rev-vdW-DF2 predicts that AsO (space group Cmc2_1, #36) (under an applied pressure of 4.5 GPa) has a volume of 13.7 Å³ per atom.

rVV10 gives TaAuF6 (space group P4_2/mcm, #132) (keeping the AgTaF6 lattice) a computed band gap of 1.42 eV.

SevenNet-0 (machine-learned potential) predicts that Y4Ge2SeS (space group R3m, #160) has a lowest optical phonon at the zone centre (negative if imaginary) of 29.46 cm⁻¹.

vdW-DF-C09 predicts that LaTlSeTe (space group P-6m2) (-1.6% biaxial strain in the (0001) plane) has a volume of 33.3 Å³ per atom.

OFR2 predicts that Rh2UGe2 (space group I4/mmm, #139) has a net moment of 0.00 μB per atom.

DFT-r2SCAN predicts that ZrCu4S4 (space group I-42m, #121) has a volume of 18.4 Å³ per atom.

DFT (LDA) gives NiMn2PdPt2Ru2 (space group C2/m, #12) a net moment of 0.68 μB per atom.

r2SCAN+D3(BJ) predicts that C3H3BrN2S3 (space group P2_1/m, #11) (-1% equibiaxial strain in (001)) has a longest distance from S to its first shell of neighbours of 1.801 Å.

DFT (LDA) gives ZrS (space group P4/nmm) (-1.5% biaxial strain in the (110) plane) a density of states within about 0.2 eV of the Fermi level of 0.687 states/eV per atom and a mean Fermi velocity of 4.689 10⁵ m/s.

DFT-PBEsol gives half-Heusler RhThSb a volume of 24.4 Å³ per atom.

PET-OMat-S (machine-learned potential) predicts that NbCa3N3 (space group Cmcm, #63) has an energy of formation of -1.04 eV per atom.

r2SCAN+D3(BJ) gives C28H32CdO9 (space group C2, #5) (remark: doubtful: the cell isn't fully relaxed) a volume of 9.1 Å³ per atom. Experiment gives C28H32CdO9 (C2) a volume of 9.73 Å³/atom (295 K, diffraction).

r2SCAN+D3(BJ) gives B3N2As (space group Fmm2, #42) a volume of 12.1 Å³ per atom.

DFT-r2SCAN predicts that Ga2Cu3Ni3 (space group Pmmm, #47) has a volume of 11.5 Å³ per atom.

DFT-PBEsol gives CsB3S5 (space group P1, #1) (uniaxial [100] strain of +1.5%) a mean electron mass of 1.08 electron masses.

DFT-HSE06 predicts that PbSnBeSe3 (space group P21/m) has an energy of formation of -0.55 eV per atom.

DFT-r2SCAN predicts that GaNiAgSc (space group P-3m1, #164) has an energy of formation of -0.41 eV per atom.

DFT-r2SCAN predicts that Ag2SbAsSe4 (space group Imma) has an energy of formation of -0.14 eV per atom.

PET-OMat-S (machine-learned potential) gives PtCoSi4 (space group P4/mmm, #123) a lowest optical phonon at the zone centre (negative if imaginary) of 120.8 cm⁻¹.

PET-MAD-S 1.6 (machine-learned potential) gives kesterite Cu2ZnGeS4 (space group I-4) a volume of 18.6 Å³ per atom.

DFT-r2SCAN predicts that ZnCu2SiS4 (space group Pmn2_1, #31) has an onset of strong absorption (10 per μm) of 3.212 eV, a reflectance at 589 nm of 23.51 %, a refractive index at 589 nm of 2.882, an extinction coefficient at 589 nm of 0.045, a refractive index at 193 nm of 2.558 and an extinction coefficient at 193 nm of 1.553.

DFT-r2SCAN gives Fe2MnGe3 (space group Cmmm, #65) a volume of 14.8 Å³ per atom.

PET-OMat-S (machine-learned potential) predicts that ZnCa (space group Cmcm, #63) (+3.6% [100]/[010] shear strain) has an energy relative to the unstrained cell of 1.901 meV/atom and a shear stress of 0.634 GPa.

DFT-r2SCAN gives B3AlN2As2 (space group Pm, #6) a volume of 11.0 Å³ per atom.